Calculated properties

[MS2] cubic PdSn₂ (#225) (remark: doubtful): density of electronic states g(E) within roughly 0.4 eV on either side of the Fermi level = 0.367 states/eV per atom
[DFT (PBEsol)] cubic ZrVCr₄ (#216): density of electronic states g(E) within roughly 0.4 eV on either side of the Fermi level = 0.890 states/eV per atom, isotropic shear modulus μ (Hill approximation) = 70.95 GPa, aggregate Young's modulus Y (VRH) = 192.0 GPa, Γ-point frequency of the computational cell's topmost phonon branch = 412.0 cm^-1, E_mix (ref. ZrCr₂ and VCr₂, both Fd3̄m) = 22.01 meV per atom, ν_H = 0.353
[SCAN] tetragonal Mg₂Y₆Ga₃Si (#107), (001) biaxial strain, ε = -0.8%: density of electronic states g(E) within roughly 0.4 eV on either side of the Fermi level = 0.619 states/eV per atom
[rVV10] Hg4SiGe3Te4 (P3m1): density of electronic states g(E) within roughly 0.4 eV on either side of the Fermi level = 0.169 states/eV per atom, isotropic shear modulus μ (Hill approximation) = 10.25 GPa, aggregate Young's modulus Y (VRH) = 26.68 GPa, second-order elastic constant C11 = 45.14 GPa, second-order elastic constant C12 = 9.91 GPa, second-order elastic constant C13 = 18.10 GPa
[DFT-LDA] ZrNbGa (I4/mmm): density of electronic states g(E) within roughly 0.4 eV on either side of the Fermi level = 0.794 states/eV per atom
[rVV10] tetragonal OBr₂ (#141): density of electronic states g(E) within roughly 0.4 eV on either side of the Fermi level = 0.533 states/eV per atom
[optB88-vdW] tetragonal WZr₄TiN₆ (#99): density of electronic states g(E) within roughly 0.4 eV on either side of the Fermi level = 0.444 states/eV per atom
[mBEEF] tetragonal HfZr₂As₄ (#122): density of electronic states g(E) within roughly 0.4 eV on either side of the Fermi level = 0.205 states/eV per atom, E_mix (ref. Hf₃As₄ and Zr₃As₄, both I4̄3d) = -0.596 meV per atom
[r2SCAN meta-GGA] tetragonal La₃LuLi₄O₄ (#107), in the unit cell of La₃LuAg₄O₄: density of electronic states g(E) within roughly 0.4 eV on either side of the Fermi level = 0.418 states/eV per atom
[WC] tetragonal Hf₄AlPb (#97): density of electronic states g(E) within roughly 0.4 eV on either side of the Fermi level = 0.724 states/eV per atom
[TPSS] Pd10CdIn (C2/m) (remark: doubtful): density of electronic states g(E) within roughly 0.4 eV on either side of the Fermi level = 0.934 states/eV per atom
[r2SCAN meta-GGA] La3LuCu4O4 (I4mm): density of electronic states g(E) within roughly 0.4 eV on either side of the Fermi level = 0.202 states/eV per atom
[r2SCAN meta-GGA] tetragonal Ru₂Ni₄AlGe₅ (#139): density of electronic states g(E) within roughly 0.4 eV on either side of the Fermi level = 0.369 states/eV per atom, Γ-point frequency of the computational cell's topmost phonon branch = 316.8 cm^-1
[MS-B86bl] HfSnS2Se2 (P-1): density of electronic states g(E) within roughly 0.4 eV on either side of the Fermi level = 0.152 states/eV per atom
[r2SCAN+SOC] trigonal Ta₂Sn₂S₇Se (#156), -1.5% strain applied along the [112̄0] axis: density of electronic states g(E) within roughly 0.4 eV on either side of the Fermi level = 0.295 states/eV per atom
[WC+SOC] cubic TiTe₂ (titanium(IV) telluride) (#227): density of electronic states g(E) within roughly 0.4 eV on either side of the Fermi level = 0.599 states/eV per atom
[vdW-DF3-opt2] monoclinic CdSn₂Te₂Se (#5): density of electronic states g(E) within roughly 0.4 eV on either side of the Fermi level = 0.204 states/eV per atom
[vdW-DF-C09] tetragonal LaAu₄ (#139): density of electronic states g(E) within roughly 0.4 eV on either side of the Fermi level = 0.350 states/eV per atom
[DFT (PBEsol)] trigonal PdCuP₂ (#164): density of electronic states g(E) within roughly 0.4 eV on either side of the Fermi level = 0.420 states/eV per atom, Γ-point frequency of the computational cell's topmost phonon branch = 318.6 cm^-1
[AM05] rhombohedral Pd₃Zn (#166): density of electronic states g(E) within roughly 0.4 eV on either side of the Fermi level = 0.870 states/eV per atom
[HSE06 hybrid DFT] rhombohedral In₇NSb₆ (#160): density of electronic states g(E) within roughly 0.4 eV on either side of the Fermi level = 0.095 states/eV per atom
[vdW-DF3-opt2] ZrNb2 (Fmmm): density of electronic states g(E) within roughly 0.4 eV on either side of the Fermi level = 1.400 states/eV per atom
[r2SCAN meta-GGA] cubic MnGa₄ (#229), pressurized to 8 GPa: density of electronic states g(E) within roughly 0.4 eV on either side of the Fermi level = 0.237 states/eV per atom, Γ-point frequency of the computational cell's topmost phonon branch = 385.7 cm^-1, maximum site-projected spin moment = 1.637 μ_B; vs lab value: MnGa4 (Im-3m): ordered moment 0.8 μB (for Mn, at 1.5 K, by neutron powder diffraction, on a polycrystal)
[BEEF-vdW] tetragonal La₂Ta₃NbRu₆ (#107): density of electronic states g(E) within roughly 0.4 eV on either side of the Fermi level = 0.669 states/eV per atom